{"formula": "W2GaC", "sg": "P63/mmc", "case": "at 4.5 GPa", "xc": "r2SCAN", "density of states within about 0.2 eV of the Fermi energy [states/eV per atom]": 0.488}
{"formula": "MgCaBa", "sg": "I4mm, #107", "xc": "PBEsol", "c13 [GPa]": 14.80, "c33 [GPa]": 23.07, "c44 [GPa]": 15.92, "ν_H": 0.250, "longitudinal sound speed in the polycrystalline material [km s⁻¹]": 3.312, "transverse acoustic velocity v_T in polycrystalline form [km s⁻¹]": 1.912}
{"formula": "CaMg5As4", "sg": "P-3m1", "xc": "MACE-MPA-0 (machine-learned potential)", "isotropic shear modulus μ (Hill approximation) [GPa]": 21.64, "VRH Young's modulus [GPa]": 56.99, "c11 [GPa]": 91.86, "c12 [GPa]": 48.60, "c13 [GPa]": 26.81, "c33 [GPa]": 83.31}
{"formula": "Al2GeSe", "sg": "I-42d, #122", "case": "(001) in-plane biaxial strain of +2%", "xc": "PBEsol", "energy relative to the unstrained structure [meV atom⁻¹]": 5.039, "average in-plane normal stress (+ tensile, − compressive) [GPa]": 1.668}
{"formula": "PtSnZrS4Se2", "sg": "Cm, #8", "xc": "SCAN", "remark": "doubtful: it includes the strain energy of another functional's geometry", "E_f [eV per atom]": -0.85}
{"formula": "La2S2Te", "sg": "Immm, #71", "xc": "PBEsol", "remark": "without LO-TO splitting", "highest-frequency Γ mode without LO–TO splitting [cm⁻¹]": 264}
{"formula": "AlGaIn3P5", "sg": "R3m, #160", "xc": "PBEsol", "transverse acoustic velocity v_T in polycrystalline form [km s⁻¹]": 2.957, "θ_D from the mean sound velocity [K]": 343.5}
{"formula": "Mg2NF", "sg": "I41/amd", "case": "+1% biaxial strain in the (110) plane", "xc": "LDA", "theoretical bandgap [eV]": 2.12}
{"formula": "HfBaAs2O8", "sg": "P-3, #147", "xc": "PBEsol", "lowest Γ-point phonon frequency excluding acoustic modes (imaginary reported as negative) [cm⁻¹]": 39.25, "⟨ε_∞⟩": 3.407, "long-wavelength index of refraction (isotropic average)": 1.846, "double refraction (n_e − n_o)": -0.013}
{"formula": "IrLiTe2", "sg": "R-3m, #166", "xc": "PBEsol", "remark": "doubtful: two programs disagree under PBEsol", "static k value": 43.6}
{"formula": "Hf2S2SeTe", "sg": "P3m1, #156", "xc": "HSE06", "remark": "doubtful: it includes the strain energy of another functional's geometry", "E_f [eV per atom]": -1.48}
{"formula": "Ga5PAsSb3", "sg": "R3m, #160", "case": "under uniaxial strain of +0.5% in the [11-20] direction", "xc": "PBE0", "energy relative to the unstrained structure [meV atom⁻¹]": 0.239, "stress along the uniaxial loading direction (positive for tension) [GPa]": 0.583}
{"formula": "Cu8Ag", "sg": "I4/mmm, #139", "case": "(001) in-plane biaxial strain of +1.6%", "xc": "HSEsol", "remark": "doubtful", "energy relative to the unstrained structure [meV atom⁻¹]": 1.829}
{"formula": "Zn2GaBiO6", "sg": "R3", "xc": "r2SCAN", "theoretical smallest direct gap [eV]": 0.778}
{"formula": "In7Sn2", "sg": "P-31m", "case": "-0.8% biaxial strain in the (11-20) plane", "xc": "PET-OMat-S (machine-learned potential)", "energy relative to the unstrained structure [meV atom⁻¹]": 0.063, "average in-plane normal stress (+ tensile, − compressive) [GPa]": -0.053}
{"formula": "Cr2Ti", "sg": "Fd-3m, #227", "case": "(001) in-plane biaxial strain of +1.5%", "xc": "r2SCAN", "crystallographic density D_x [g/cc]": 6.268, "mean nearest-neighbour distance [angstrom]": 2.540, "shortest Cr–X distance (X in the first shell) [angstrom]": 2.411, "d_max from Cr to its first coordination shell [angstrom]": 2.448, "out-of-plane strain ε_⊥ for the (001) orientation [%]": -1.642}
{"formula": "Ag2Ni2AsP", "sg": "P4mm", "xc": "PET-OMat-S (machine-learned potential)", "c44 [GPa]": 3.36, "ν_H": 0.452}
{"formula": "Mg3Cu2Tl", "sg": "P4/mmm", "xc": "HSE06", "lowest Γ-point phonon frequency excluding acoustic modes (imaginary reported as negative) [cm⁻¹]": 50.24}
{"formula": "HfV3P2", "sg": "I4mm", "case": "+1.5% biaxial strain in the (110) plane, other dimensions held", "xc": "r2SCAN", "lowest Γ-point phonon frequency excluding acoustic modes (imaginary reported as negative) [cm⁻¹]": 110.0}
{"formula": "Zr3SnSSe7", "sg": "P3m1, #156", "xc": "LDA", "volume per atom [Å3/atom]": 23.3}
{"formula": "BiNa2LiCl6", "sg": "R3, #146", "xc": "SevenNet-0+D3(BJ) (machine-learned potential)", "c44 [GPa]": 8.94, "ν_H": 0.360, "longitudinal sound speed in the polycrystalline material [km s⁻¹]": 3.339, "transverse acoustic velocity v_T in polycrystalline form [km s⁻¹]": 1.563, "θ_D from the mean sound velocity [K]": 180.1}
{"formula": "AlGaSc2N4", "sg": "I-4, #82", "case": "(001) in-plane biaxial strain of +1.6%", "xc": "MACE-MPA-0 (machine-learned potential)", "energy relative to the unstrained structure [meV atom⁻¹]": 2.273, "average in-plane normal stress (+ tensile, − compressive) [GPa]": 1.657}
{"formula": "KRb2TeH", "sg": "P4/mmm, #123", "xc": "PBEsol", "static k value": 12.9}
{"formula": "Pd3Hg2", "sg": "C2/m, #12", "case": "using the Hg2Ag3 cell parameters", "xc": "HISS", "density of states within about 0.2 eV of the Fermi energy [states/eV per atom]": 0.309}
{"formula": "Al2SiTe", "sg": "I-42d, #122", "xc": "PET-OMAD-S (machine-learned potential)", "remark": "without LO-TO splitting", "highest-frequency Γ mode without LO–TO splitting [cm⁻¹]": 469}
{"formula": "CuYTe2", "sg": "P2/m, #10", "xc": "r2SCAN", "crystallographic density D_x [g/cc]": 6.033, "mean nearest-neighbour distance [angstrom]": 2.716, "unit-cell parameter a [angstrom]": 6.909, "b [angstrom]": 4.334, "c-axis length [angstrom]": 7.496, "lattice angle β of the conventional cell [deg]": 91.01}
{"formula": "Zn2HgS3", "sg": "Imm2, #44", "xc": "HSE06", "theoretical bandgap [eV]": 2.05}
{"formula": "Cu3AsS4", "sg": "P-43m, #215", "case": "(111) plane strained biaxially by +3%, remaining dimensions unchanged", "xc": "HSE06", "remark": "doubtful", "theoretical smallest direct gap [eV]": 0.757, "lab value": "unstrained Cu3AsS4 (Pmn21): smallest direct gap 1.44 eV (optical and photocurrent spectra)"}
{"formula": "InSrAs", "sg": "P3m1, #156", "xc": "PBEsol", "electron effective mass m* [m_e]": 0.23}
{"formula": "BaMg2Sb2O8", "sg": "R-3", "xc": "PET-OMat-S+D3(BJ) (machine-learned potential)", "isotropic shear modulus μ (Hill approximation) [GPa]": 37.60, "VRH Young's modulus [GPa]": 91.33, "c11 [GPa]": 150.5, "c12 [GPa]": 57.22, "c13 [GPa]": 29.05, "c33 [GPa]": 45.54}
{"formula": "NbK3Se4", "sg": "I-43m, #217", "xc": "LDA", "volume per atom [Å3/atom]": 28.9}
{"formula": "Pd2Ta", "sg": "Immm, #71", "case": "(100) in-plane biaxial strain of -1.5%", "xc": "SevenNet-l3i5 (machine-learned potential)", "volume per atom [Å3/atom]": 15.9, "lab value": "unstrained Pd2Ta (Immm): volume 15.36 Å³/atom (diffraction)"}